Simulation summary

trigonal barium calcium sulfide Ba2CaS3 (No. 164), on the lattice of Ba2SrS3 by DFT-PBEsol → Hill-averaged shear modulus GH 25.44 GPa, Hill-averaged Young's modulus 62.83 GPa, elastic tensor component C11 69.22 GPa, elastic tensor component C12 22.52 GPa, elastic tensor component C13 25.28 GPa
monoclinic intermetallic CoCu5 (No. 12) by MACE-MPA-0 (machine-learned potential) → Hill-averaged shear modulus GH 54.20 GPa, Hill-averaged Young's modulus 143.8 GPa, VRH Poisson's ratio 0.326, longitudinal sound velocity vl (polycrystalline) 4.882 km s⁻¹, isotropic aggregate VS 2.480 km s⁻¹, elastic-constant Debye temperature TD 363.2 K
Ne (Fm-3m) by r2SCAN+D3(BJ) → Hill-averaged shear modulus GH 2.32 GPa, Hill-averaged Young's modulus 5.90 GPa, elastic tensor component C11 6.10 GPa, elastic tensor component C12 3.37 GPa, elastic tensor component C44 3.31 GPa
cubic potassium lithium gallium fluoride K2LiGaF6 (No. 225) by DFT-PBEsol → Hill-averaged shear modulus GH 27.74 GPa, Hill-averaged Young's modulus 70.54 GPa, elastic tensor component C11 74.46 GPa, elastic tensor component C12 39.88 GPa, elastic tensor component C44 38.08 GPa
Ag5In4 (I4/mmm) by PET-OMAD-S (machine-learned potential) → Hill-averaged shear modulus GH 6.64 GPa, Hill-averaged Young's modulus 19.35 GPa, VRH Poisson's ratio 0.456, longitudinal sound velocity vl (polycrystalline) 2.942 km s⁻¹, isotropic aggregate VS 0.834 km s⁻¹, elastic-constant Debye temperature TD 105.6 K
trigonal intermetallic Mg3Pd4In2 (No. 164) by MACE-MPA-0 (machine-learned potential) → Hill-averaged shear modulus GH 27.10 GPa, Hill-averaged Young's modulus 73.64 GPa, elastic tensor component C11 155.6 GPa, elastic tensor component C12 68.76 GPa, elastic tensor component C13 50.17 GPa, elastic tensor component C33 136.2 GPa
InGa3Al4Se8 (P3m1) by MACE-MPA-0+D3(BJ) (machine-learned potential) → Hill-averaged shear modulus GH 18.82 GPa, Hill-averaged Young's modulus 47.61 GPa, elastic tensor component C11 77.14 GPa, elastic tensor component C12 26.26 GPa, elastic tensor component C13 15.39 GPa, elastic tensor component C33 47.56 GPa
orthorhombic Ag2TeS (No. 36) by MACE-MPA-0 (machine-learned potential) → Hill-averaged shear modulus GH 6.91 GPa, Hill-averaged Young's modulus 19.26 GPa, VRH Poisson's ratio 0.394, longitudinal sound velocity vl (polycrystalline) 2.561 km s⁻¹, isotropic aggregate VS 1.070 km s⁻¹, elastic-constant Debye temperature TD 121.9 K
orthorhombic niobium vanadium oxide Nb3VO8 (No. 47) by SevenNet-l3i5 (machine-learned potential) → Hill-averaged shear modulus GH 59.32 GPa, Hill-averaged Young's modulus 160.1 GPa, VRH Poisson's ratio 0.349, longitudinal sound velocity vl (polycrystalline) 6.979 km s⁻¹, isotropic aggregate VS 3.359 km s⁻¹, elastic-constant Debye temperature TD 490.5 K
orthorhombic intermetallic Ta3Co5 (No. 65) by PET-OMat-S (machine-learned potential) → Hill-averaged shear modulus GH 69.71 GPa, Hill-averaged Young's modulus 189.6 GPa, VRH Poisson's ratio 0.360, longitudinal sound velocity vl (polycrystalline) 4.921 km s⁻¹, isotropic aggregate VS 2.304 km s⁻¹, elastic-constant Debye temperature TD 326.5 K
monoclinic intermetallic Co2PdNi2 (No. 12) by PET-OMat-S (machine-learned potential) → Hill-averaged shear modulus GH 81.44 GPa, Hill-averaged Young's modulus 212.1 GPa, VRH Poisson's ratio 0.302, longitudinal sound velocity vl (polycrystalline) 5.466 km s⁻¹, isotropic aggregate VS 2.911 km s⁻¹, elastic-constant Debye temperature TD 425.2 K
tetragonal BaYSe2H (No. 123), on the lattice of BaYSe2F by DFT-PBEsol → Hill-averaged shear modulus GH 28.61 GPa, Hill-averaged Young's modulus 71.23 GPa, elastic tensor component C11 122.9 GPa, elastic tensor component C12 26.79 GPa, elastic tensor component C13 11.73 GPa
trigonal Pb5MgSeTe5 (No. 156) by GFN1-xTB (tight binding) → Hill-averaged shear modulus GH 25.92 GPa, Hill-averaged Young's modulus 69.79 GPa, elastic tensor component C11 103.9 GPa, elastic tensor component C12 60.02 GPa, elastic tensor component C13 64.60 GPa, elastic tensor component C33 96.07 GPa
tetragonal intermetallic Co5Ru4 (No. 139) by PET-OMat-S (machine-learned potential) → Hill-averaged shear modulus GH 133.0 GPa, Hill-averaged Young's modulus 319.9 GPa, elastic tensor component C11 416.0 GPa, elastic tensor component C12 23.85 GPa, elastic tensor component C13 116.0 GPa, elastic tensor component C33 276.1 GPa
rhombohedral InGa3P2As2 (No. 160), at 8 GPa by PET-OMAD-S (machine-learned potential) → Hill-averaged shear modulus GH 33.88 GPa, Hill-averaged Young's modulus 91.48 GPa, elastic tensor component C11 152.2 GPa, elastic tensor component C12 78.07 GPa, elastic tensor component C13 69.10 GPa, elastic tensor component C33 178.3 GPa
rhombohedral BaP2HfO6 (No. 166), on the lattice of BaB2HfO6 by DFT-PBEsol (remark: doubtful: a control may not isolate what it is meant to, or may not be quite as described) → Hill-averaged shear modulus GH 36.04 GPa, Hill-averaged Young's modulus 97.59 GPa
rhombohedral intermetallic Rb2K2ZnBi2 (No. 166) by DFT (r2SCAN) → Hill-averaged shear modulus GH 5.60 GPa, Hill-averaged Young's modulus 14.51 GPa, elastic tensor component C11 21.69 GPa, elastic tensor component C12 7.44 GPa, elastic tensor component C13 4.52 GPa
orthorhombic zirconium palladium germanide ZrPdGe (No. 62) by DFT (r2SCAN) → Hill-averaged shear modulus GH 82.71 GPa, Hill-averaged Young's modulus 211.7 GPa, VRH Poisson's ratio 0.280, longitudinal sound velocity vl (polycrystalline) 5.567 km s⁻¹, isotropic aggregate VS 3.078 km s⁻¹, elastic-constant Debye temperature TD 396.0 K
tetragonal intermetallic Pt2AgCu3 (No. 123) by PET-OMat-S (machine-learned potential) → Hill-averaged shear modulus GH 52.46 GPa, Hill-averaged Young's modulus 141.4 GPa, elastic tensor component C11 235.3 GPa, elastic tensor component C12 105.0 GPa, elastic tensor component C13 139.0 GPa, elastic tensor component C33 168.2 GPa
SnGeSi10 (P3m1) by GFN1-xTB (tight binding) → Hill-averaged shear modulus GH 36.97 GPa, Hill-averaged Young's modulus 95.98 GPa, elastic tensor component C11 131.7 GPa, elastic tensor component C12 56.45 GPa, elastic tensor component C13 45.85 GPa, elastic tensor component C33 153.2 GPa
Sr2MnWO6 (P21/c) by DFT-PBEsol (remark: not the ground state) → Hill-averaged shear modulus GH 53.13 GPa, Hill-averaged Young's modulus 138.7 GPa, largest local magnetic moment (spin contribution) 4.103 Bohr magnetons, VRH Poisson's ratio 0.305, longitudinal sound velocity vl (polycrystalline) 5.311 km s⁻¹, isotropic aggregate VS 2.811 km s⁻¹; vs measured: ordered moment 4.54 μB (for Mn, 2.4 K, neutron powder diffraction)
tetragonal calcium cadmium hydride Ca2CdH6 (No. 139) by SevenNet-l3i5 (machine-learned potential) (remark: doubtful: it relaxed to a cell whose proportions differ from the given one's by over 8%) → Hill-averaged shear modulus GH 20.34 GPa, Hill-averaged Young's modulus 52.28 GPa, elastic tensor component C11 100.0 GPa, elastic tensor component C12 16.34 GPa, elastic tensor component C13 33.49 GPa, elastic tensor component C33 36.68 GPa
cubic intermetallic MgPt2 (No. 227) by MACE-MPA-0 (machine-learned potential) → Hill-averaged shear modulus GH 52.07 GPa, Hill-averaged Young's modulus 140.1 GPa, elastic tensor component C11 193.9 GPa, elastic tensor component C12 128.6 GPa, elastic tensor component C44 71.23 GPa, VRH Poisson's ratio 0.345
triclinic aluminum sulfide AlS2 (No. 2) by r2SCAN+D3(BJ) → Hill-averaged shear modulus GH 14.77 GPa, Hill-averaged Young's modulus 36.68 GPa, VRH Poisson's ratio 0.242
COTe (R3m) by rVV10 → Hill-averaged shear modulus GH 5.02 GPa, Hill-averaged Young's modulus 12.72 GPa, elastic tensor component C11 12.66 GPa, elastic tensor component C12 5.00 GPa, elastic tensor component C13 2.83 GPa
orthorhombic intermetallic Ni5Au3 (No. 65) by EAM (force field) → Hill-averaged shear modulus GH 35.25 GPa, Hill-averaged Young's modulus 97.11 GPa, VRH Poisson's ratio 0.377, longitudinal sound velocity vl (polycrystalline) 3.599 km s⁻¹, isotropic aggregate VS 1.597 km s⁻¹, elastic-constant Debye temperature TD 226.6 K
cubic intermetallic YAgCuPb (No. 216) by PET-OMat-S (machine-learned potential) → Hill-averaged shear modulus GH 15.73 GPa, Hill-averaged Young's modulus 43.87 GPa, elastic tensor component C11 76.66 GPa, elastic tensor component C12 66.00 GPa, elastic tensor component C44 31.19 GPa, VRH Poisson's ratio 0.395
tetragonal intermetallic Ni2Ir4GaAl (No. 123) by MACE-MPA-0 (machine-learned potential) → Hill-averaged shear modulus GH 65.16 GPa, Hill-averaged Young's modulus 180.5 GPa, elastic tensor component C11 391.4 GPa, elastic tensor component C12 146.2 GPa, elastic tensor component C13 243.8 GPa, elastic tensor component C33 297.8 GPa
monoclinic intermetallic YAgGa (No. 12) by SevenNet-0 (machine-learned potential) → Hill-averaged shear modulus GH 14.78 GPa, Hill-averaged Young's modulus 41.46 GPa, VRH Poisson's ratio 0.403, longitudinal sound velocity vl (polycrystalline) 3.642 km s⁻¹, isotropic aggregate VS 1.468 km s⁻¹, elastic-constant Debye temperature TD 178.0 K
Hg3STe2 (Imm2) by Stillinger-Weber (force field) → Hill-averaged shear modulus GH 15.93 GPa, Hill-averaged Young's modulus 43.07 GPa, VRH Poisson's ratio 0.352, longitudinal sound velocity vl (polycrystalline) 2.940 km s⁻¹, isotropic aggregate VS 1.406 km s⁻¹, elastic-constant Debye temperature TD 150.6 K
tetragonal cadmium mercury telluride CdHg4Te5 (No. 82) by DFT-PBEsol → Hill-averaged shear modulus GH 14.16 GPa, Hill-averaged Young's modulus 38.19 GPa, elastic tensor component C11 57.22 GPa, elastic tensor component C12 32.00 GPa, elastic tensor component C13 36.50 GPa, elastic tensor component C33 52.68 GPa; vs measured: Hg0.8Cd0.2Te (alloy, F-43m): Young's modulus 48.1 GPa (single crystal, (111) face, Bridgman-grown)
tetragonal intermetallic Ti4CoZn3 (No. 123) by PET-OMat-S (machine-learned potential) → Hill-averaged shear modulus GH 32.67 GPa, Hill-averaged Young's modulus 89.84 GPa, elastic tensor component C11 146.2 GPa, elastic tensor component C12 103.4 GPa, elastic tensor component C13 112.1 GPa, elastic tensor component C33 130.6 GPa